First-principles data

Ba<sub>2</sub>RuN<sub>2</sub> (I4/mmm), V<sub>N</sub><sup>0</sup> center, pure-element reservoirs, 25-atom supercell; r2SCAN; formation energy 2.62 eV
Sb2Te3, sheet; LDA; ionization energy 5.16 eV
La<sub>2</sub>AgAl<sub>7</sub> (P4mm), V<sub>Al</sub><sup>0</sup> center (site 4 of 5), pure-element reservoirs, 40-atom supercell; HSE06 (remark: doubtful: it includes the strain energy of another functional's geometry); formation energy 1.06 eV
Na<sub>5</sub>Co<sub>2</sub>S<sub>4</sub>Br (I4mm), Co<sub>i</sub><sup>0</sup> center, 36-site supercell; PBEsol (remark: doubtful); net spin moment of the cell 1 μB; largest spin moment on one atom 1.791 μB
Ca2Ga2O5 (Ima2), Cd substituting for Ga (4-fold site), 25% Cd; LDA (remark: doubtful: the moment doesn't fit the electron count, so bands are partly filled on this k-mesh); net spin moment of the cell 0.625 μB; largest spin moment on one atom 0.155 μB
Sr<sub>2</sub>IrIn<sub>2</sub> (C2/m); r2SCAN; density of states within about 0.4 eV of the Fermi level 0.612 states/eV per atom
tetragonal lithium aluminum diselenide (I4̄2d), (110) surface plane, 10.3 Å thick; HSE06; mean distance to the nearest neighbour 2.386 Å; distance between the film's outermost nuclei 8.954 Å; shortest distance between two atoms 2.241 Å
Mo<sub>2</sub>SSe<sub>2</sub>Te (P3m1), Cl<sub>Se</sub> center (site 1 of 2), dopant: Cl, 25%; rev-vdW-DF2; net spin moment of the cell 1 μB; largest spin moment on one atom 0.780 μB
Pt<sub>3</sub>S<sub>3</sub>TeSe<sub>2</sub> (Cm); HSE06+D3(BJ); formation energy -0.47 eV per atom
Na<sub>3</sub>LiS<sub>4</sub> (C222); optB88-vdW; volume 26.8 Å³ per atom
strontium iodide (SrI<sub>2</sub>) (Pbca); HSE06; lattice constant a 8.002 Å; lattice constant b 15.60 Å; lattice constant c 8.266 Å; density 4.397 g/cm³; mean distance to the nearest neighbour 3.332 Å; shortest distance between two atoms 3.303 Å; vs experimental value: a = 7.9, b = 15.22, c = 8.22 Å (diffraction, on the paper's own axes), density 4.55 g/cm³
Ru (R-3m), (0001) surface, 4.3 Å film; HISS; density of states within about 0.2 eV of the Fermi level 0.817 states/eV per atom